PBEsol run on BaVMnP2 [I-4m2] (remark: doubtful) finished: volume per atom = 18.6 Å³/atom
PBEsol run on CrB2 [Cmmm], spins up-up-down-down finished: volume per atom = 7.5 Å³/atom [experiment: CrB2 (P6/mmm): volume = 7.82 Å³/atom (diffraction)]
rev-vdW-DF2 run on PtZrSe4 [P2/m] finished: volume per atom = 23.1 Å³/atom
PBEsol run on Lu [P63/mmc], -0.75% uniaxial strain along [11-20] finished: volume per atom = 27.4 Å³/atom [experiment: unstrained Lu (P63/mmc): volume = 29.69 Å³/atom (diffraction)]
PET-OMAD-S (machine-learned potential) run on HgHf2C [Cmcm] finished: volume per atom = 16.5 Å³/atom
HSE06+D3 run on PS3F [Pc], +2.4% biaxial strain in the (100) plane finished: volume per atom = 24.8 Å³/atom
GFN1-xTB (tight binding) run on Ge7Si2C [R3m], at 12 GPa finished: volume per atom = 19.0 Å³/atom
PBEsol run on Ta2Ti3Zr3N2 [Fmmm] finished: volume per atom = 15.8 Å³/atom
PBEsol run on NiFe2Hf3 [I4/mmm] finished: volume per atom = 15.1 Å³/atom
PBEsol run on In2Se [C2/m], +2.4% biaxial strain in the (100) plane finished: volume per atom = 26.7 Å³/atom
PBEsol run on PbMg3SrN4 [Cm] finished: volume per atom = 14.6 Å³/atom
PBEsol run on Sn4SiC3 [R3m] finished: volume per atom = 17.1 Å³/atom
PBEsol run on BiAgCa2Se4 [P2/m] finished: volume per atom = 24.9 Å³/atom
r2SCAN run on In6PBi2Sb3 [Cm], +2% uniaxial strain along [001] finished: volume per atom = 34.8 Å³/atom
PBEsol run on Cu5Co [P2/m] finished: volume per atom = 11.1 Å³/atom
r2SCAN+rVV10 run on Sn2Ge2SeTe3 [Pm], -1.6% uniaxial strain along [010] finished: volume per atom = 29.1 Å³/atom
PBEsol run on Al2Rh4MnCr [P4/mmm] finished: volume per atom = 13.3 Å³/atom
PBEsol run on Au3Cu [Pm-3m], +2% biaxial strain in the (110) plane finished: volume per atom = 16.2 Å³/atom [experiment: unstrained Au3Cu (Pm-3m): volume = 15.58 Å³/atom (diffraction)]
PET-OMat-S (machine-learned potential) run on LuY7C3N [R3m] finished: volume per atom = 22.1 Å³/atom
vdW-DF3-opt1 run on AlGaRh4Sc2 [P4/mmm] finished: volume per atom = 14.6 Å³/atom
r2SCAN run on TaCoIrAl5 [Pmm2] finished: volume per atom = 14.2 Å³/atom
PBEsol run on Ti4CN [Cmmm] finished: volume per atom = 12.4 Å³/atom
PET-OMAD-S+D3(BJ) (machine-learned potential) run on InBr [Cmcm], -4.5% biaxial strain in the (010) plane finished: volume per atom = 27.4 Å³/atom [experiment: unstrained InBr (Cmcm): volume = 32.67 Å³/atom (diffraction)]
r2SCAN run on Cu4PdSr [P-6m2], -0.75% biaxial strain in the (0001) plane finished: volume per atom = 16.1 Å³/atom